PBE+U run on SrSb2Co2O7 (space group C2) finished: lattice constant a = 9.664 Å, lattice constant b = 5.429 Å, lattice constant c = 8.563 Å, β of the conventional cell = 111.4 °
r2SCAN+SOC run on BaCrSe3 (space group Pm-3m) (remark: not the ground state) finished: density of states within about 0.2 eV of the Fermi level = 0.633 states/eV per atom, largest spin moment on one atom = 2.914 μB, largest orbital moment on one atom, in size = 0.015 μB
MS-B86bl run on tetragonal In₂AlSe₄ (space group No. 82) finished: energy of formation = -0.54 eV/atom
DFT-PBEsol run on rhombohedral Hg₂Zn₂S₃Te (space group No. 160), (112̄0)-plane biaxial strain: +1%, cell clamped out of plane finished: energy relative to the unstrained cell = 1.775 meV/atom, mean in-plane stress, positive in tension = 1.301 GPa
r2SCAN+D3(BJ) run on hexagonal SiHBr₃ (space group No. 173), at 4 GPa (remark: without LO-TO splitting) finished: top optical phonon = 2380 cm-1
vdW-DF3-opt1 run on GaB2P2Sb (space group P3m1) finished: volume = 16.6 Å³/atom
DFT (LDA) run on La2CrRu3P4 (space group P-4m2) finished: spin polarisation near the Fermi level = -8.83 %, largest spin moment on one atom = 2.233 μB
DFT-r2SCAN run on monoclinic YAgTeSe (space group No. 10) finished: hole mass (harmonic mean over directions) = 0.255 m_e
DFT-HSE06 run on Mo3RhPt2 (space group P3m1) finished: density of states within about 0.2 eV of the Fermi level = 0.683 states/eV per atom
SG4 run on tetragonal Nb₈Ru (space group No. 139) finished: density of states within about 0.2 eV of the Fermi level = 1.001 states/eV per atom
DFT-r2SCAN run on tetragonal CoIn₃ (space group No. 136), (100)-plane biaxial strain: -1.6% finished: volume = 20.1 Å³/atom; vs experiment: unstrained CoIn3 (P42/mnm): volume = 20.70 Å³/atom (diffraction)
rev-vdW-DF2 run on monoclinic Ni₂CuAuSe₈ (space group No. 12) finished: density of states within about 0.4 eV of the Fermi level = 0.507 states/eV per atom